DFT results

cubic VCrFeSi (vanadium chromium iron silicide) (#216) by r²SCAN+SOC (remark: doubtful) → N(E) within ~0.2 eV of EF 0.504 states/eV per atom, maximum site-projected spin moment 1.134 μB, maximum absolute local orbital moment 0.023 μB
Cd3HgTe4 (P3m1), neutral Cd vacancy (site 3 of 3), 32-atom cell by DSH (remark: doubtful: the moment doesn't fit the electron count, so bands are partly filled on this k-mesh) → theoretical largest Eg near the Fermi energy 0.791 eV, theoretical energy gap between occupied and unoccupied states 0.000 eV, net spin magnetization integrated over the cell 0.999 μB, maximum site-projected spin moment 0.265 μB [lab value: Cd0.75Hg0.25Te (alloy, F-43m): optical gap 1.15 eV (film, electrodeposited as x = 0.72, annealed at 300 C with Hg loss, optical absorption)]
tetragonal MgLaPdSi₂ (magnesium lanthanum palladium silicide) (#119), (100) surface, slab thickness = 8.3 Å by DFT-PBEsol → work function 3.72 eV
triclinic Au₃Ge₂ (gold germanide) (#2), (010) surface, slab thickness = 10.5 Å by DFT-PBEsol → surface energy σ 0.61 J/m^2
orthorhombic yttrium indium oxide (#62), Sb replacing In, 1 of 8 replaced by DFT-HSE06 → theoretical largest Eg near the Fermi energy 2.573 eV, theoretical energy gap between occupied and unoccupied states 2.573 eV [lab value: undoped YInO3 (P63cm): band gap 3.8 eV (powder, diffuse reflectance edge)]
monoclinic Ga₃AlP₂NAs (#6) by DFT-r2SCAN → formation energy from the elements -0.42 eV per atom
Hf2V3Fe (P63/mmc), (10-10) surface, 13.3 Å film by DFT-r2SCAN → N(E) within ~0.2 eV of EF 0.889 states/eV per atom
Hf3S5Te (P3m1) by r²SCAN+D3(BJ) (remark: doubtful) → N(E) within ~0.4 eV of EF 0.177 states/eV per atom
triclinic Cu₅Si₂S₇ (#1), Cd replacing Cu (site 3 of 3), 1 of 10 replaced by MS-PBEl → N(E) within ~0.4 eV of EF 0.374 states/eV per atom
Ba2AuCu3As4 (P-4m2) by optB88-vdW → N(E) within ~0.4 eV of EF 0.401 states/eV per atom
trigonal Nb-Fe-Sn compound Nb₆FeSn₂ (#157), Ge replacing Sn, 1 of 6 replaced by DFT-PBEsol → N(E) within ~0.4 eV of EF 0.762 states/eV per atom
YHf2N3 (P-3m1), (11-20) surface, 4.9 Å film by DFT-PBEsol → work function 3.16 eV